| formula | space group | observed | theory | result |
|---|---|---|---|---|
| rhombohedral VWCAs | R3m, #160 | - | GGA-PBE | theoretical density 10.34 g/cm3; avg. NN distance rNN 2.230 Å; lattice constant a 3.127 Å; c 18.30 Å; As-site bond length averaged over the 6 nearest neighbours 2.686 Å |
| tetragonal Fe6PtPd | P4/mmm, #123 | - | GGA-PBEsol | theoretical density 10.68 g/cm3; avg. NN distance rNN 2.593 Å; lattice constant a 3.676 Å; c 7.323 Å; Pd-site bond length averaged over the 8 nearest neighbours 2.592 Å |
| tetragonal Hf2NbTiO8 | P-42m, #111 | - | GGA-PBE | theoretical density 7.975 g/cm3; avg. NN distance rNN 1.973 Å; lattice constant a 5.096 Å; c 5.017 Å; Nb-site bond length averaged over the 8 nearest neighbours 2.225 Å |
| orthorhombic IrNiGe | Amm2, #38 | - | GGA-PBE | theoretical density 13.05 g/cm3; avg. NN distance rNN 2.390 Å; lattice constant a 3.761 Å; lattice constant b 10.56 Å; c 6.222 Å; avg. 1NN shell distance (Ir site) 2.753 Å |
| anti-K2NiF4-type Ca4Sb2O | - | a = 4.677, c = 16.342 Å (diffraction) | GGA-PBE | theoretical density 3.836 g/cm3; avg. NN distance rNN 2.697 Å; lattice constant a 4.711 Å; c 16.38 Å; Sb-site bond length averaged over the 9 nearest neighbours 3.306 Å |
| orthorhombic La3Si2N3O4 | Immm, #71 | - | GGA-PBE | theoretical density 6.628 g/cm3; avg. NN distance rNN 2.104 Å; lattice constant a 3.641 Å; lattice constant b 3.727 Å; c 21.37 Å; Si-site bond length averaged over the 6 nearest neighbours 1.967 Å |
| tetragonal InGa2NSb2 | I-4m2, #119 | - | GGA-PBEsol | theoretical density 6.079 g/cm3; avg. NN distance rNN 2.405 Å; lattice constant a 3.938 Å; c 18.03 Å; N-site bond length averaged over the 4 nearest neighbours 2.138 Å |
| NaTaO3 | R3c | NaTaO3 (perovskite type, Pnma): density 7.119 g/cm³ (X-ray cell volume) | GGA-PBE | theoretical density 6.851 g/cm3; avg. NN distance rNN 2.047 Å; lattice constant a 5.544 Å; c 13.77 Å; Na-site bond length averaged over the 6 nearest neighbours 2.551 Å |